When UNBr in P4/nmm is calculated with r2SCAN+D3(BJ), the average volume per atom is 20.9 Å^3/atom. In experiments on it, the volume is 20.61 Å³/atom (diffraction).
We ran EAM (force field) on Co2Pt2NiAl in C2/m, no. 12 (-1.5% strain applied along the [001] axis) and found that its average volume per atom is 12.9 Å^3/atom.
We ran DFT-HSE06 on InGa2 in I4/mmm, no. 139 (+1% strain applied along the [100] axis) (remark: doubtful: differences from other cells or methods may come from unequal k-meshes, smearings or other settings) and found that its average volume per atom is 21.3 Å^3/atom.
We ran HSE12s on In2Ga2PSb3 in P3m1 and found that its average volume per atom is 29.6 Å^3/atom.